Pt₃Ag₂Cu intermetallic in P3̄m1, trigonal by r²SCAN+rVV10 → volume 15.0 Å³ per atom
Al₄S₄SeTe in Imm2, orthorhombic by MACE-MPA-0+D3(BJ) (machine-learned potential) → volume 24.0 Å³ per atom
Nb₅Cr intermetallic in P4/mmm, tetragonal by HSE06 → volume 16.7 Å³ per atom
Pd₂Tl₃ intermetallic in P3̄m1, trigonal by LDA → volume 20.9 Å³ per atom
Ge₅SSeTe₃ in Cm, monoclinic, +1% equibiaxial strain in (001) by HISS+SOC → volume 26.2 Å³ per atom
VNi6Bi in P4/mmm by HSE06 → volume 12.2 Å³ per atom
TiGe3C4 in R3m by GFN1-xTB (tight binding) → volume 12.2 Å³ per atom
AlClS in P2₁/m, monoclinic by PET-OMat-S+D3(BJ) (machine-learned potential) → volume 24.0 Å³ per atom
CuP₂Si in P4̄m2, tetragonal by revTPSS → volume 17.5 Å³ per atom
scandium gallium aluminum nitride (ScGaAl₂N₄) in Cmmm, orthorhombic, external pressure of 16 GPa by PET-OMat-S (machine-learned potential) → volume 9.0 Å³ per atom
Ta₃Rh intermetallic in Fm3̄m, cubic by MS0 → volume 16.3 Å³ per atom
Ti₂PdAl₃ intermetallic in R3̄m, rhombohedral by MACE-MPA-0 (machine-learned potential) → volume 15.8 Å³ per atom
lanthanum copper telluride (LaCuTe₂) in Pmma, orthorhombic by MACE-MPA-0 (machine-learned potential) → volume 33.4 Å³ per atom
BaSe₂Te in P4mm, tetragonal by r2SCAN → volume 31.9 Å³ per atom
CaSbNO2 in Ima2 by MACE-MPA-0+D3(BJ) (machine-learned potential) → volume 12.7 Å³ per atom
Au₂AgIn₂Sn intermetallic in P4̄m2, tetragonal, -0.75% equibiaxial strain in (001) by HSE06 → volume 23.2 Å³ per atom
mercury cadmium telluride (HgCd₃Te₄) in Pmm2, orthorhombic by PBEsol → volume 34.2 Å³ per atom
zinc blende BP in F4̄3m, cubic by TM → volume 11.5 Å³ per atom; vs experiment: volume 11.77 Å³/atom (diffraction)
rutile O₂Pb by vdW-DF3-opt2 → volume 14.4 Å³ per atom; vs experiment: volume 13.88 Å³/atom (diffraction)
AuMgBi in P3m1 by PBEsol → volume 23.2 Å³ per atom
magnesium cadmium palladium silicide (MgCdPd₃Si) in R3m, rhombohedral, uniaxial strain ε = +0.8% along [11̄00] by MACE-MPA-0 (machine-learned potential) → volume 16.6 Å³ per atom
titanium aluminum nitride (Ti₂AlN) in R3̄m, rhombohedral by r2SCAN → volume 13.2 Å³ per atom
InPS₃Se in P1, triclinic, uniaxial strain ε = -3% along [001] by r2SCAN → volume 25.7 Å³ per atom
TaMo₄ intermetallic in R3̄m, rhombohedral by r2SCAN → volume 16.0 Å³ per atom